Calculated properties

With DFT-HSE06, we obtain for B2O47Si18Zn8 (space group C2) a computed bandgap energy of 5.79 eV.

With DFT-r2SCAN, we obtain for H3KZn (space group Pnma) a computed bandgap energy of 4.05 eV.

With r2SCAN+rVV10, we obtain for Hg2PoSe (space group Cmmm) (remark: without spin-orbit coupling) a computed bandgap energy of 0.00 eV.

Calculations on InS (space group Immm) with DFT-HSE06 yield a computed bandgap energy of 2.14 eV. In the lab, InS (β, orthorhombic, Pnnm) shows a band gap of 2.07 eV (indirect).

With DFT-HSE06, we obtain for Al14H6MgN2O30 (space group R-3) a computed bandgap energy of 2.85 eV.

Calculations on InGaP2 (space group P3m1) with an optimally tuned hybrid with spin-orbit coupling yield a computed bandgap energy of 1.40 eV. As measured, InGaP2 (alloy, F-43m) has a band gap of 1.9 eV (295 K).

Calculations on orthorhombic kappa-Ga2O3 with G0W0 with spin-orbit coupling yield a computed bandgap energy of 4.96 eV. Measurements on it find a band gap of 4.9 eV (κ).

Calculations on Ba3P2S8 (space group P21/c) with DFT-HSE06 yield a computed bandgap energy of 3.22 eV.

Calculations on O6Sr3W (space group P21/c) with r2SCANh yield a computed bandgap energy of 4.37 eV.

Calculations on Li3NbP4Sr2 (space group P-3m1) with DFT-HSE06 yield a computed bandgap energy of 1.04 eV.

Calculations on Cu2ScTe4Y (space group P2/m) with DFT-HSE06 yield a computed bandgap energy of 0.73 eV.

With r2SCAN+rVV10, we obtain for Zn2Ga2Te3 (space group I41/amd) a computed bandgap energy of 0.14 eV.